- ordered Ga0.5Al0.5N in P3m1, neutral Al self-interstitial, biaxially strained by +1.6% in the (0001) plane, cell of 32 atoms: HSEsol calculated maximum gap around the Fermi energy 1.310 eV, calculated E_gap (HOMO-LUMO) 0.000 eV
- PbCdSSe in R3m, neutral O interstitial, 28-atom cell: HSE06@PBE calculated maximum gap around the Fermi energy 1.195 eV, calculated E_gap (HOMO-LUMO) 1.195 eV
- ordered Hf0.5Zr0.5O2 in I41/a: r2SCAN calculated maximum gap around the Fermi energy 4.839 eV, calculated E_gap (HOMO-LUMO) 4.839 eV
- vacancy-ordered double perovskite Cs2TeCl6: r2SCAN calculated maximum gap around the Fermi energy 2.893 eV, calculated E_gap (HOMO-LUMO) 2.893 eV [expt.: optical gap = 3.15 eV (powder, 300 K, UV-vis absorption)]
- YLuSi2O7 in C2, N substituting for O (site 3 of 4), 14.3% N: HSE06@PBE calculated maximum gap around the Fermi energy 3.095 eV, calculated E_gap (HOMO-LUMO) 2.260 eV, total spin moment m_s of the cell 1 μB, maximum local spin moment 0.265 μB
- Fe3MnF8 in Cmmm, neutral Fe monovacancy (site 1 of 2), 24-atom host supercell: PBEsol (remark: not the ground state) calculated maximum gap around the Fermi energy 0.427 eV, calculated E_gap (HOMO-LUMO) 0.000 eV
- BiBr3 in P-31m: LDA calculated maximum gap around the Fermi energy 2.431 eV, calculated E_gap (HOMO-LUMO) 2.431 eV
- ordered In0.25Ga0.75P in R3m, neutral Ga antisite on the P site (site 3 of 4), 32-atom host supercell: RPBE+D3 calculated maximum gap around the Fermi energy 0.528 eV, calculated E_gap (HOMO-LUMO) 0.000 eV
- Pb3MgO4 in P4mm: PBEsol0 calculated maximum gap around the Fermi energy 3.092 eV, calculated E_gap (HOMO-LUMO) 3.092 eV
- rock-salt ZnO: AM05 calculated maximum gap around the Fermi energy 0.802 eV, calculated E_gap (HOMO-LUMO) 0.802 eV [expt.: ZnO (hexagonal): band gap = 3.2 eV (300 K, direct)]
- ZnCd5Se3Te3 in Cm, neutral Cd monovacancy (site 1 of 5), 36-atom host supercell: LDA calculated maximum gap around the Fermi energy 0.532 eV, calculated E_gap (HOMO-LUMO) 0.000 eV
- ordered AlP0.5As0.5 in R3m: HSE06+D3(BJ) calculated maximum gap around the Fermi energy 2.063 eV, calculated E_gap (HOMO-LUMO) 2.063 eV